formula, symmetry, theory, result, experiment
LaAu, "Pnma, orthorhombic", r²SCANh, lattice parameter a 7.702 Å; lattice constant b 4.926 Å; lattice parameter c 5.835 Å, "a = 7.605 Å (single crystal, 295 K, single-crystal X-ray diffraction, on the paper's own axes)"
NaBaP3O9, "P212121, orthorhombic", r²SCAN+D4, lattice parameter a 5.719 Å; lattice constant b 11.040 Å; lattice parameter c 12.254 Å, "a = 5.785, b = 11.055, c = 12.278 Å (diffraction, on the paper's own axes)"
Eu3In2P4, "Pnnm, orthorhombic", r²SCAN+D4, lattice parameter a 6.580 Å; lattice constant b 15.958 Å; lattice parameter c 4.273 Å, "a = 6.699, b = 16.097, c = 4.271 Å (90 K, diffraction, on the paper's own axes)"
A15 Mo3Al, -, r²SCAN+rVV10, lattice parameter a 4.935 Å, a = 4.95 Å (A15)
PdH, "Fm-3m, cubic", rev-vdW-DF2, lattice parameter a 4.109 Å, a = 4.09 Å
melilite-type Ca2ZnSi2O7, -, r²SCAN+D3, lattice parameter a 7.779 Å; lattice parameter c 4.969 Å, "a = 7.87, c = 5.01 Å (melilite type, tetragonal)"
NaCl-type LaP, -, LAK, lattice parameter a 6.134 Å, a = 6.02 Å (cubic)
D022 TaAl3, I4/mmm, revPBE, lattice parameter a 3.877 Å; lattice parameter c 8.602 Å, a = 3.84 Å (tI8)
YCl3, "C2/m, monoclinic", DFT-PBEsol, lattice parameter a 6.874 Å; lattice constant b 11.884 Å; lattice parameter c 6.753 Å; unit cell parameter beta 109.01 °, "a = 6.92, b = 11.94, c = 6.44 Å (diffraction, on the paper's own axes)"
CsCdAuS2, "Cmme, orthorhombic", BEEF-vdW, lattice parameter a 6.872 Å; lattice constant b 14.338 Å; lattice parameter c 6.266 Å, "a = 6.583, b = 14.055, c = 6.037 Å (diffraction, on the paper's own axes)"
CdSiP2, "I-42d, tetragonal", DFT-r2SCAN, lattice parameter a 5.694 Å; lattice parameter c 10.482 Å, "a = 5.678, c = 10.423 Å (tetragonal)"
t-Se, -, r²SCAN+rVV10, lattice parameter a 4.296 Å; lattice parameter c 5.037 Å, "a = 4.36 Å (γ, hexagonal)"
iridarsenite (IrAs2), "P21/c, monoclinic", r²SCAN+D4, lattice parameter a 6.067 Å; lattice constant b 6.078 Å; lattice parameter c 6.169 Å; unit cell parameter beta 112.95 °, "a = 6.055, b = 6.072, c = 6.159 Å (powder, on the paper's own axes)"
B2 LaMg, Pm-3m, DFT-PBE, lattice parameter a 3.967 Å, a = 3.97 Å (CsCl type)
K2Hg(CN)4, "Fd-3m, cubic", DFT-PBEsol, lattice parameter a 12.776 Å, a = 12.76 Å (spinel)
YbAgGe, "P-62m, hexagonal", optB88-vdW, lattice parameter a 7.161 Å; lattice parameter c 4.236 Å, "a = 7.05, c = 4.14 Å (ZrNiAl type, 298 K)"
red bronze KMo3O9, C2/m, r²SCAN+D4, lattice parameter a 14.347 Å; lattice constant b 7.653 Å; lattice parameter c 6.376 Å; unit cell parameter beta 92.47 °, -
MnP-type CoP, -, DFT (LDA), lattice parameter a 4.963 Å; lattice constant b 3.213 Å; lattice parameter c 5.426 Å, "a = 5.6 Å (oP8, on the paper's own axes)"
sylvite (KCl), -, MS2, lattice parameter a 6.291 Å, a = 6.29 Å (300 K)
Ca4GdO(BO3)3, "Cm, monoclinic", vdW-DF2, lattice parameter a 8.211 Å; lattice constant b 16.336 Å; lattice parameter c 3.607 Å; unit cell parameter beta 101.16 °, "a = 8.105, b = 16.032, c = 3.56 Å (295 K, powder XRD, on the paper's own axes)"
orthorhombic K3SbS4, -, r²SCANh, lattice parameter a 10.716 Å; lattice constant b 11.374 Å; lattice parameter c 7.713 Å, "a = 10.712, b = 11.289, c = 7.705 Å (diffraction, on the paper's own axes)"
wolframite-type MgWO4, -, DFT-r2SCAN, lattice parameter a 4.690 Å; lattice constant b 5.692 Å; lattice parameter c 4.930 Å, "a = 4.686, b = 5.674, c = 4.927 Å (powder XRD, on the paper's own axes)"
CdCl2, "R-3m, rhombohedral", vdW-DF3-opt2, lattice parameter a 3.841 Å; lattice parameter c 17.369 Å, "a = 3.846, c = 17.479 Å"
orthorhombic YF3, -, LAK, lattice parameter a 6.440 Å; lattice constant b 6.910 Å; lattice parameter c 4.384 Å, "a = 6.367, b = 6.858, c = 4.393 Å (orthorhombic beta-YF3 type, 293 K, Pnma setting, X-ray diffraction, on the paper's own axes)"